DFT results

1. Cu2Mg5F12 (C2/m): HSE06 calculated minimum direct band gap 3.20 eV
2. La2PdAs2 (P63/mmc): r2SCAN+rVV10 magnetic moment per atom 0.0 Bohr magnetons per atom
3. Au$_{3}$BiI$_{6}$ (P312): r2SCAN+rVV10 theoretical density 7.00 g/cm^3, crystal binding energy relative to isolated atoms 2.46 eV atom⁻¹
4. I$_{4}$Mo$_{3}$Se (C2/m): r2SCAN enthalpy of formation -0.5 eV atom⁻¹
5. CsPPd (P4/nmm): PBE cell volume per atom 36 Å³/atom
6. I$_{2}$Pb (C2): PBE cell volume per atom 49 Å³/atom [lab value: I2Pb (R-3m): volume = 41.84 Å³/atom (diffraction)]
7. Cl$_{5}$NRbRe (I4/mmm): r2SCAN+rVV10 maximum atomic magnetic moment μ$_{max}$ 0.94 μ_B, magnetization 0.00 T, lowest energy among non-FM spin configurations, referenced to FM -116.3 meV per magnetic atom
8. O$_{3}$Sm$_{2}$ (R$\bar{3}$c): HSE06 theoretical density 7.32 g/cm^3, decomposition energy ΔE$_{d}$ (compound minus competing phases) 55 meV/atom [lab value: O3Sm2 (B, monoclinic, C2/m): density = 7.74 g/cm³]
9. cubic perovskite F$_{3}$MgNa: DD-r2SCANH calculated bandgap 12.7 eV
10. Cs$_{2}$O$_{3}$Pb (Cmcm): r2SCAN+rVV10 enthalpy of formation -1.4 eV atom⁻¹
11. OSeTi (P4/nmm): HSE06 calculated minimum direct band gap 1.26 eV
12. Na5LiSb2 (Pmmn): r2SCAN enthalpy of formation -0.6 eV atom⁻¹
13. Co$_{3}$Cu$_{3}$O$_{8}$ (C222$_{1}$): r2SCAN maximum atomic magnetic moment μ$_{max}$ 2.56 μ_B, magnetization 0.00 T
14. O$_{4}$ScV (Cmcm): r2SCAN incompressibility 91 GPa [lab value: O4ScV (zircon, I41/amd): bulk modulus = 178 GPa (300 K, high-pressure powder XRD)]
15. Er$_{2}$LiNaTe$_{4}$ (R$\bar{3}$m): optB86b-vdW theoretical density 6.22 g/cm^3, decomposition energy ΔE$_{d}$ (compound minus competing phases) 1 meV/atom
16. AgMn$_{2}$O$_{4}$ (P2/m), transition: Curie: PBE+U linear response, Monte Carlo linear-response Curie temperature T$_{C}$ 119 K
17. Hf$_{2}$N$_{2}$Te (I4/mmm): r2SCAN cell volume per atom 17 Å³/atom
18. Cs2CaH4 (I4/mmm): a fit to the RPA's screening (on r2SCAN's bands) inverse range of the dielectric screening 1.17 Å⁻¹
19. Cs2PtH6 (Fm-3m): r2SCAN magnetic moment per atom 0.0 Bohr magnetons per atom
20. Ge$_{4}$IrTh$_{2}$ (Amm2): r2SCAN cell volume per atom 22 Å³/atom
21. Cl$_{6}$TcV (P1): r2SCAN+rVV10 theoretical density 3.40 g/cm^3, decomposition energy ΔE$_{d}$ (compound minus competing phases) -39 meV/atom, crystal binding energy relative to isolated atoms 3.81 eV atom⁻¹
22. K$_{2}$S$_{3}$Zr (Cmc2$_{1}$): PBE magnetic moment per atom 0.0 Bohr magnetons per atom
23. GaIn$_{4}$Mg$_{2}$Sn (P4/mmm): PBE enthalpy of formation 0.0 eV atom⁻¹
24. S$_{3}$Ti (P2$_{1}$/m): PBE cell volume per atom 21 Å³/atom [lab value: volume = 18.12 Å³/atom (293 K, diffraction)]
25. F$_{6}$InLiRb$_{2}$ (Fm$\bar{3}$m): the RPA on formation and cohesion (on PBEsol's orbitals) (remark: from fcc In) formation energy in the random phase approximation -2.92 eV atom⁻¹
26. BrITe$_{8}$ (P1): optB86b-vdW cell volume per atom 34 Å³/atom
27. As$_{2}$Ba$_{3}$O$_{8}$ (R$\bar{3}$m): PBEsol magnetic moment per atom 0.0 Bohr magnetons per atom
28. MgZnTe2 (Pmc21): HSEsol enthalpy of formation -0.8 eV atom⁻¹
29. BrCsCu$_{2}$I$_{2}$ (Cmcm): r2SCAN cell volume per atom 34 Å³/atom
30. thortveitite-type Mn$_{2}$O$_{7}$P$_{2}$, transition: Néel: r2SCAN+U fit to orders, Monte Carlo antiferromagnetic ordering temperature T_N by total-energy mapping 12 K [lab value: Néel temperature = 14 K]
31. CuI$_{2}$O$_{2}$Tl$_{4}$ (Ibam): r2SCAN cell volume per atom 30 Å³/atom
32. Fe$_{2}$K$_{3}$NaO$_{8}$ (P$\bar{3}$m1): r2SCAN+U calculated minimum direct band gap 2.02 eV